First-principles data

WMoO6 in Amm2 (+3% uniaxial strain along [010], other dimensions held) was studied in DFT-PBE, where its strain energy E_s equals 4.879 meV per atom and its applied uniaxial stress (σ > 0 for tension) equals 3.741 GPa.

Within SevenNet-0+D3(BJ) (machine-learned potential), InOBr in Fddd is found to have an E_f of -1.09 eV per atom.

Rb₂Pd₃Te₄ in Fddd, #70 was studied in PET-MAD-S 1.6 (machine-learned potential), where its E_f equals -0.73 eV per atom.

Within DFT-PBEsol, RuCoNi₂B₄ in Pm, #6 (remark: doubtful: it includes the strain energy of another functional's geometry) is found to have an E_f of -0.33 eV per atom.

Within PBE+D3(BJ), Sn₂ZnO₃ in Cmm2, #35 (under 3 GPa) is found to have a theoretical E_g^dir of 0.980 eV.

Within DFT-PBEsol, a sheet of Sb2OS2 (+4.8% uniaxial strain in its plane, at right angles to a shortest lattice vector) is found to have an electron affinity χ of 3.42 eV.

Within DFT-PBEsol, Zr₃Ag₃Cd₂ in Pmm2, #25 is found to have an E_f of 0.01 eV per atom.

Within DFT-PBEsol, hexagonal lanthanum oxide (biaxially strained by -3% in the (0001) plane) (remark: without LO-TO splitting) is found to have a highest optical phonon frequency at Γ of 446 cm⁻¹. In experiments on unstrained La2O3 (P-3m1), the highest zone-centre phonon is 408 cm⁻¹ (single crystal, Raman spectroscopy).

TiPtS2Se2 in P-3m1 was studied in DFT-PBE (remark: doubtful: it includes the strain energy of another functional's geometry), where its E_f equals -0.81 eV per atom.

Within DFT-PBEsol, Nb₂CN in R3̄m, #166 is found to have a DOS within ~0.2 eV of E_F of 0.316 states/eV per atom and a mean carrier speed at the Fermi energy of 7.379 10⁵ m/s.

Within DFT-PBEsol, SnCSi₁₄ in P4̄2m, #111 is found to have an E_f of 0.10 eV per atom.

Within DFT-PBE, Ga₃Nb₃N₈ in Pm, #6 (+2% biaxial strain in (100), no Poisson relaxation) is found to have an average nearest-neighbor distance of 1.946 angstrom, a shortest Ga–neighbor distance in the first coordination shell of 1.925 angstrom and a maximum first-shell Ga–neighbour separation r_max of 2.037 angstrom.

K₂AgInF₆ in Fm3̄m, #225 was studied in DFT-PBEsol, where its lowest zone-center optical phonon frequency (negative if imaginary) equals -97.77 cm⁻¹.

Within DFT-PBEsol, Sc₂Ge₂Se₂S₃ in P3m1, #156 (biaxially strained by +1% in the (0001) plane) is found to have a theoretical E_g^dir of 0.817 eV.

Within PBE+D3(BJ), 2H-tungsten diselenide in P6₃/mmc, #194 (ε_[11̄00] = +0.8%, uniaxial) is found to have a unit-cell parameter a of 3.296 angstrom, a cell length c of 12.76 angstrom, a mass density of 9.502 g/cm3, an average nearest-neighbor distance of 2.534 angstrom, a shortest W–neighbor distance in the first coordination shell of 2.534 angstrom and a maximum first-shell W–neighbour separation r_max of 2.540 angstrom. Experimentally, unstrained WSe2 (hexagonal, P63/mmc) has a = 3.29, c = 12.95 Å and a density of 9.2 g/cm³ (298 K).

Within DFT-PBE, Sc₅InN₆ in P2/m, #10 (remark: doubtful) is found to have a static dielectric constant κ of 56.6.

AgLiTa₂S₆ in Cmmm, #65 (under 1.5 GPa) was studied in DFT-PBEsol, where its DOS within ~0.2 eV of E_F equals 0.201 states/eV per atom.

An ultrathin sheet of TaWS₄ (ΔL/L_0 = +2.25% along the in-plane direction orthogonal to a shortest lattice vector, other dimensions clamped) was studied in DFT-PBEsol, where its WF equals 5.90 eV.

Within DFT-r2SCAN, La₂ScInO₆ in Fm3̄m, #225 is found to have an E_f of -3.12 eV per atom.

Within DFT-PBEsol, Ti₂MoCo in P4/mmm, #123 (remark: without LO-TO splitting) is found to have a highest optical phonon frequency at Γ of 304 cm⁻¹.

rock salt rubidium chloride in Fm3̄m, #225 was studied in DFT-PBE, where its atomic volume equals 38.0 Å³ per atom. As measured, it has a volume of 35.63 Å³/atom (diffraction).

PSe in P3̄m1, #164 (+2.25% strain along the [112̄0] axis, no transverse cell relaxation) was studied in PBE+D3(BJ), where its strain energy E_s equals 4.084 meV per atom and its applied uniaxial stress (σ > 0 for tension) equals 3.040 GPa.

ordered ZnS₀.₅Se₀.₅ in Cm, #8 was studied in DFT-PBEsol, where its electron band mass equals 0.13 mₑ.

Within DFT-HSE06, Ge₂BiSbTe₅ in P1, #1 (P1 ordering, 33% unlike pairs) (remark: doubtful: it includes the strain energy of another functional's geometry) is found to have a relative energy E_rel (reference: Cm ordering) of -5.420 meV per atom.

Within MACE-MPA-0 (machine-learned potential), ZrSiO4 in P-4m2 is found to have an atomic volume of 10.6 Å³ per atom. Experimentally, ZrSiO4 (I41/amd) has a volume of 10.91 Å³/atom (diffraction).

AgCuPdAl in F4̄3m, #216 (fixed AgCuPdSn cell) was studied in DFT-PBEsol, where its single-crystal elastic constant C44 equals 48.06 GPa and its isotropic Poisson ratio (VRH) equals 0.403.

Within DFT-r2SCAN, TaVO₅ in Pmn2₁, #31 (remark: doubtful: it includes the strain energy of another functional's geometry) is found to have an E_f of -2.76 eV per atom.

Within DFT-PBEsol, KFe₂As₂ in I4/mmm, #139 (+1% strain along the [100] axis, no transverse cell relaxation) is found to have a magnetization M of 0.27 μ_B/atom.

ordered Ge₀.₁Si₀.₉ in R3m, #160 (ε_[0001] = -1.6%, uniaxial) was studied in DFT-PBEsol, where its theoretical E_g^dir equals 1.113 eV.

In₂GaAs₃ in Imm2, #44 (biaxially strained by +2% in the (001) plane) was studied in PBE+D3, where its atomic volume equals 27.6 Å³ per atom.

Nb₂PtCu in P4/mmm, #123 (fixed Zr₂PtCu cell) was studied in r2SCAN+SOC, where its DOS within ~0.2 eV of E_F equals 1.191 states/eV per atom and its mean carrier speed at the Fermi energy equals 2.489 10⁵ m/s.

zirconium germanate in Pmn2₁, #31 (biaxially strained by -1.5% in the (100) plane) was studied in PET-OMAD-S (machine-learned potential), where its atomic volume equals 10.8 Å³ per atom. As measured, unstrained ZrGeO4 (I41/a) has a volume of 10.41 Å³/atom (diffraction).